Computed values

MgCdZn2Te4 [R3m] by HSE06 => calculated minimum vertical band gap 1.831 eV
Ag2InGaSeTe3 [P1] by r2SCAN (remark: without LO-TO splitting) => maximum zone-center phonon frequency (no LO-TO splitting) 218 cm^-1
Ag2CdGeS4 [I-42m] by ωB97X => calculated Eg 6.13 eV; vs experimental value: Ag2CdGeS4 (Pna21): band gap = 2.32 eV (UV/vis/NIR diffuse reflectance)
Cu2SnSiO6 [Pmm2] by PET-OMat-S (machine-learned potential) (remark: not the ground state; without LO-TO splitting) => maximum zone-center phonon frequency (no LO-TO splitting) 893 cm^-1
PtAl4Si [P4/mmm] by RPA@r2SCAN => E_f -0.48 eV per atom
Al3PAs2 [I-4m2] by PBEsol on HSE06 bands + spin-orbit coupling => 300 K electron mobility averaged over x, y and z 493.8 cm²/Vs, electron mobility perpendicular to the c axis at 300 K 485.4 cm²/Vs, μe along c at 300 K 510.6 cm²/Vs, one-third of the trace of the hole mobility tensor at 300 K 184.7 cm²/Vs, mobility of holes parallel to the basal plane at T = 300 K 192.3 cm²/Vs, c-axis μp at 300 K 169.4 cm²/Vs
Pt3Au6ZnHg2 [Cmm2], +2% biaxial strain in the (100) plane by PBEsol => minimum optical phonon frequency ω_min at the Γ point (imaginary modes negative) 37.58 cm^-1
MoHfFeAl [P4mm] by SevenNet-0 (machine-learned potential) => C44 60.16 GPa, VRH Poisson's ratio 0.362, vL (polycrystal) 4.863 km s⁻¹, shear sound speed (polycrystalline) 2.263 km s⁻¹, Debye temperature from elastic wave velocities 300.9 K
HgMgSe2 [Pmc21] by r2SCAN => E_f -0.85 eV per atom
CsC4N3 [P-1] by LDA => effective mass of electrons 4.22 mₑ
CsCl-type LaIn [Pm-3m] by HSE06 (remark: without LO-TO splitting) => maximum zone-center phonon frequency (no LO-TO splitting) 99 cm^-1
BaSr3S4 [Cmmm] by PET-OMat-S+D3(BJ) (machine-learned potential) => E_f -2.28 eV per atom
NbNi2 [Immm], +2.4% biaxial strain in the (001) plane by r2SCAN+rVV10 => DOS within ~0.2 eV of EF 0.690 states/eV per atom, avg. Fermi velocity vF 3.795 10⁵ m/s, energy relative to the unstrained structure 15.86 meV atom⁻¹, average in-plane stress (tensile positive) 8.170 GPa
NaCu2PSe4 [I-42m] by PBEsol => hole effective mass (harmonic mean over directions) 0.731 mₑ, maximum phonon frequency at Γ (simulation cell) 376.7 cm^-1
AgAlSiS4 [I-4] by TASK => calculated Eg 4.10 eV
D019 Ti3Ga [P63/mmc] by PET-OMat-S (machine-learned potential) => cell volume per atom 16.4 Å3/atom; vs experimental value: volume = 16.54 Å³/atom (diffraction)
D022 NbAl3 by PBEsol+DMFT => largest lasting magnetic moment of any d shell in the paramagnetic regime 0.082 μ_B, maximum short-time (τ = 0) d-shell moment 1.700 μ_B, quasiparticle mass renormalization 1.085
RbLaSe2 [R-3m] by vdW-DF => cell volume per atom 36.2 Å3/atom; vs experimental value: volume = 33.60 Å³/atom (153 K, diffraction)
ScRu2P2 [I4/mmm] by LDA => DOS within ~0.2 eV of EF 0.391 states/eV per atom
In2AlP2As [P3m1] by PET-MAD-S 1.6 (machine-learned potential) (remark: without LO-TO splitting) => maximum zone-center phonon frequency (no LO-TO splitting) 421 cm^-1
BaZnTe2O7 [Ama2], at 5 GPa by PBEsol => cell volume per atom 13.3 Å3/atom; vs experimental value: BaZnTe2O7 (Ama2) at ambient pressure: volume = 14.12 Å³/atom (296 K, diffraction)
Mg4TiAg [P4/mmm] by AM05+SOC => cell volume per atom 19.5 Å3/atom
LuAuOS [Cmme] by MACE-MPA-0+D3(BJ) (machine-learned potential) => bulk modulus 96 GPa
TaRh [P4/mmm] by AM05 => DOS within ~0.4 eV of EF 0.763 states/eV per atom
SrCu2GeSi [I4mm] by MS-PBEl => DOS within ~0.2 eV of EF 0.310 states/eV per atom
MgHg2S3 [P3m1] by PBEsol => shear modulus (VRH average) 16.10 GPa, Young's modulus (Voigt–Reuss–Hill average) 44.26 GPa, C11 82.58 GPa, C12 51.76 GPa, C13 43.53 GPa, C33 86.98 GPa
Ni3AgN [Pm-3m] by PBEsol => minimum optical phonon frequency ω_min at the Γ point (imaginary modes negative) 151.8 cm^-1
Ti3Ir2NiAl3 [P-62m], +3% biaxial strain in the (0001) plane by r2SCAN => unit-cell parameter a 7.325 Å, unit-cell parameter c 2.948 Å, crystallographic density Dx 8.094 g/cc, average nearest-neighbor distance 2.584 Å, shortest Al–X distance (X in the first shell) 2.444 Å, longest Al–neighbour distance in the first coordination sphere 2.444 Å
InAlP2 [P-4m2], +0.5% biaxial strain in the (110) plane by r2SCAN => cell volume per atom 23.0 Å3/atom
Y2PdTe [R3m] by LDA => E_f -1.08 eV per atom
HfTe3 [P21/m] by HSE06+D3(BJ) => E_f -0.78 eV per atom
CO2 [C2], -3% biaxial strain in the (001) plane by r2SCAN (remark: without LO-TO splitting) => maximum zone-center phonon frequency (no LO-TO splitting) 1356 cm^-1; vs experimental value: CO2 (alpha-CO2 (cubic), Pa-3): highest zone-centre phonon = 2344 cm⁻¹ (film, 65 K, infrared transmission spectroscopy)